Calculated properties

BaPbTeSe in #160, +1% uniaxial strain along [0001]; HSE; computed smallest direct gap: 2.024 eV
Mg7PbSe6Te2 in Amm2, +1.2% uniaxial strain along [001]; HSE06@PBE; computed smallest direct gap: 2.586 eV
willemite-II silicon nitride in #220, -1% biaxial strain in the (111) plane; GFN1-xTB (tight binding); computed smallest direct gap: 4.893 eV; vs observed: unstrained Si3N4 (c (cubic), Fd-3m): band gap 4.8 eV
MgZnO₂ in #8, at 12 GPa; PBE0; computed smallest direct gap: 4.651 eV; vs observed: MgZnO2 (alloy, P63mc): band gap 4.5 eV (film)
Ge₂Si in #74; r²SCAN; computed smallest direct gap: 0.616 eV
HfSn₅N₈ in #216; rev-vdW-DF2; computed smallest direct gap: 0.757 eV
Li₂CuCl₃ in #164, at 9 GPa; GGA-PBEsol; computed smallest direct gap: 3.215 eV
4H-silicon carbide, -3% uniaxial strain along [0001]; HSE; computed smallest direct gap: 4.400 eV; vs observed: unstrained SiC (3C, F-43m): smallest direct gap 5.8 eV (X5v-X1c critical point transition, assigned with band calculation, reflectivity)
MgCdZn₂O₄ in #156; HSE06@PBE; computed smallest direct gap: 1.932 eV
Sn₂Ge₃SiN₈ in #12; HSE06@PBE; computed smallest direct gap: 2.116 eV
BC2N in Pmm2, +4.5% uniaxial strain along [010], other dimensions held; GGA-PBE; computed smallest direct gap: 1.372 eV
boron nitride in #216, at 3 GPa; GGA-PBEsol; computed smallest direct gap: 8.807 eV; vs observed: BN (hexagonal layered, P63/mmc): smallest direct gap 6.36 eV (film, 300 K, photocurrent excitation spectroscopy)
PbBi₂TiO₆ in #146; HSE; computed smallest direct gap: 3.325 eV
Pb₂SSe, isolated sheet, +2% uniaxial strain along a shortest lattice vector; HSEsol; computed smallest direct gap: 1.723 eV
lead indium niobate in #123; PBE0@PBE; computed smallest direct gap: 3.961 eV
BiSbSe₂Te, isolated sheet, +4% uniaxial strain along a shortest lattice vector; HSE; computed smallest direct gap: 1.544 eV
4H-ZnS in P63mc, started as P63mc (form 2); HSE06@PBE; computed smallest direct gap: 3.197 eV; vs observed: band gap 3.85 eV (4H)
WMo₂Si₆ in #21; HSE (remark: doubtful: the step to a band edge, which was taken from another method's bands, may not hold here); computed smallest direct gap: 1.069 eV
GaBAs₂ in #115; GW (G0W0@PBE); computed smallest direct gap: 1.247 eV
alpha-lithium aluminate, +2.4% biaxial strain in the (0001) plane, other dimensions held; DFT-LDA; computed smallest direct gap: 5.864 eV
lanthanum yttrium oxide in #164, -1.6% biaxial strain in the (0001) plane; HSE06@PBE; computed smallest direct gap: 5.785 eV
GeZr₂O₆ in #5; GW (G0W0@PBE); computed smallest direct gap: 6.578 eV
Ga₂AlN₃ in #156, at 16 GPa; GLLB-SC; computed smallest direct gap: 4.491 eV; vs observed: Ga2AlN3 (alloy, P63mc): band gap 4.09 eV (film, photoluminescence peak)
BiSbSe₃, isolated sheet; revPBE; computed smallest direct gap: 1.103 eV